{"compound": "vacancy-ordered double perovskite Cs2TeBr6", "space_group": "Fm-3m, cubic", "method": "PBE0", "average volume per atom [Å³ per atom]": 39.2, "expt.": "volume = 35.71 Å³/atom (diffraction)"}
{"compound": "rock-salt CrN", "system": "single point on the r2SCAN geometry", "method": "DFT-HSE06", "calculated band-gap energy [eV]": 1.49}
{"compound": "NiTa2S5", "space_group": "Cmcm, orthorhombic", "method": "r2SCAN-L", "average volume per atom [Å³ per atom]": 20.7}
{"compound": "cubic Mg2Ge", "method": "HSEsol", "electronic contribution to the dielectric constant": 13.3, "expt.": "electronic permittivity = 13.9"}
{"compound": "Ti3GeC2", "space_group": "P63/mmc, hexagonal", "method": "B3LYP", "C33 [GPa]": 321, "C44 [GPa]": 123, "C66 [GPa]": 122}
{"compound": "MnLiPO4", "space_group": "Pnma, orthorhombic", "method": "r2SCANh", "calculated smallest valence-to-conduction band separation at the same k-point [eV]": 5.01}
{"compound": "InBiBa2S5", "space_group": "Cmc21, orthorhombic", "method": "DFT-PBE", "length of lattice vector b [Å]": 18.577, "c-axis lattice parameter [Å]": 12.957, "expt.": "a = 4.253, b = 18.252, c = 12.685 Å (293 K, diffraction, on the paper's own axes)"}
{"compound": "BiTlTe2", "space_group": "R-3m, rhombohedral", "method": "HSEsol", "calculated band-gap energy [eV]": 0.57}
{"compound": "LaB6", "space_group": "Pm-3m, cubic", "method": "revTPSS", "C33 [GPa]": 489, "C44 [GPa]": 93.9, "C66 [GPa]": 93.9, "expt.": "C44 = 84 GPa (single crystal, 200 K, ultrasonic)"}
{"compound": "B1 CaSe", "method": "HSEsol", "incompressibility [GPa]": 54, "expt.": "bulk modulus = 51 GPa (equation of state)"}
{"compound": "Ti2Na2As2O", "space_group": "I4/mmm, tetragonal", "method": "revPBE+D3", "calculated band-gap energy [eV]": 0.00}
{"compound": "pyrite-type MnSe2", "method": "HSE06+D3", "remark": "D3 may have made this false; in its own antiferromagnetic order", "magnetic moment per atom [Bohr magnetons per atom]": 0.00, "expt.": "MnSe2 (P-3m1): saturation moment per atom = 1.3 μB (monolayer, film, approximate, MBE-grown on GaSe-seeded GaAs)"}
{"compound": "NbSe3", "space_group": "P21/m, monoclinic", "method": "rev-vdW-DF2", "C33 [GPa]": 96.9, "C44 [GPa]": 31.9, "C66 [GPa]": 18.2}
{"compound": "honeycomb IrLi2O3", "method": "vdW-DF2", "incompressibility [GPa]": 107, "expt.": "bulk modulus = 106 GPa (single crystal, synchrotron single-crystal XRD to 3.8 GPa)"}
{"compound": "rhombohedral B4C", "method": "DFT-PBEsol", "incompressibility [GPa]": 233, "expt.": "bulk modulus = 254 GPa (rhombohedral, 298 K)"}
{"compound": "CeTl2P2S7", "space_group": "P21/c, monoclinic", "method": "revPBE+D3", "remark": "D3 may have made this false; it relaxed far from the starting structure", "magnetic moment per atom [Bohr magnetons per atom]": 0.08}
{"compound": "orthorhombic ScLaO3", "system": "single point on the r2SCAN geometry", "method": "B3LYP", "calculated band-gap energy [eV]": 6.12, "expt.": "band gap = 6.0 eV (onset of optical conductivity)"}
{"compound": "wurtzite GaN", "space_group": "P63mc", "system": "on the r2SCAN structure", "method": "QSGW", "calculated smallest valence-to-conduction band separation at the same k-point [eV]": 4.24, "expt.": "band gap = 3.51 eV (wurtzite, 2 K)"}
{"compound": "delta-HfN", "method": "BEEF-vdW", "C33 [GPa]": 581, "C44 [GPa]": 111, "C66 [GPa]": 111, "expt.": "C44 = 150 GPa (rock salt)"}
{"compound": "NiO", "space_group": "Fm-3m, cubic", "method": "DFT-PBE", "electronic contribution to the dielectric constant": 16.9, "expt.": "electronic permittivity = 5.4"}
{"compound": "scheelite-type SrMoO4", "space_group": "I41/a", "method": "HSEsol", "remark": "of the electrons alone, at long wavelengths", "index of refraction (n)": 1.84, "refractive index anisotropy (Δn)": 0.00226, "expt.": "refractive index = 1.94 (scheelite, single crystal)"}
{"compound": "YGa", "space_group": "Cmcm", "method": "DFT-PBEsol", "lattice constant a [Å]": 4.276, "length of lattice vector b [Å]": 10.785, "c-axis lattice parameter [Å]": 4.018, "expt.": "a = 4.302, b = 10.86, c = 4.073 Å (on the paper's own axes)"}
{"compound": "AlAs", "method": "DFT-PBEsol", "longitudinal sound velocity [km s⁻¹]": 5.81, "shear-wave speed [km s⁻¹]": 3.27, "Debye characteristic temperature [K]": 379, "expt.": "longitudinal speed of sound = 5.7 km/s (approximate, derived from GaAs/AlAs superlattice line frequencies with elastic model, along growth axis, Raman folded acoustic phonons), Debye temperature = 417 K (sphalerite)"}
{"compound": "Na2Ta4O11", "space_group": "R-3c", "method": "DFT-r2SCAN", "binding energy per atom relative to free atoms [eV atom⁻¹]": 6.83}
{"compound": "skutterudite CoAs3", "method": "revPBE", "remark": "without LO-TO splitting", "highest optical phonon frequency at Γ [1/cm]": 300}
{"compound": "Cs2KMnF6", "space_group": "Fm-3m", "method": "HSEsol", "incompressibility [GPa]": 39}
{"compound": "Li3BO3", "space_group": "P21/c, monoclinic", "method": "RPBE", "lattice constant a [Å]": 3.375, "length of lattice vector b [Å]": 9.315, "c-axis lattice parameter [Å]": 8.500, "angle β between lattice vectors a and c [°]": 101.88}
{"compound": "Ba3P3O10Cl", "space_group": "Pca21, orthorhombic", "system": "single point on the r2SCAN geometry", "method": "r2SCANh", "calculated smallest valence-to-conduction band separation at the same k-point [eV]": 6.86}
{"compound": "CoBr2", "space_group": "P-3m1, trigonal", "method": "r2SCAN0", "calculated band-gap energy [eV]": 5.02, "expt.": "CoBr2 (P-3m1): band gap = 3.0 eV (film, 1 layer, scanning tunnelling spectroscopy)"}
{"compound": "alpha-Cr2O3", "system": "r2SCAN+rVV10 optimized structure", "method": "DFT-HSE06", "remark": "on the structure from r²SCAN+rVV10, of the electrons alone, at long wavelengths", "index of refraction (n)": 2.30, "refractive index anisotropy (Δn)": 0.0441, "expt.": "refractive index = 2.5 (at 589.3 nm, 293 K)"}
{"compound": "Pb2NbO8Se2Cl", "space_group": "P21, monoclinic", "system": "single point on the r2SCAN geometry", "method": "r2SCAN0", "calculated band-gap energy [eV]": 4.59, "expt.": "Pb2NbO8Se2Cl (monoclinic): band gap = 3.67 eV"}
{"compound": "rock-salt EuTe", "method": "optB88-vdW", "average volume per atom [Å³ per atom]": 34.4, "expt.": "volume = 35.68 Å³/atom (diffraction)"}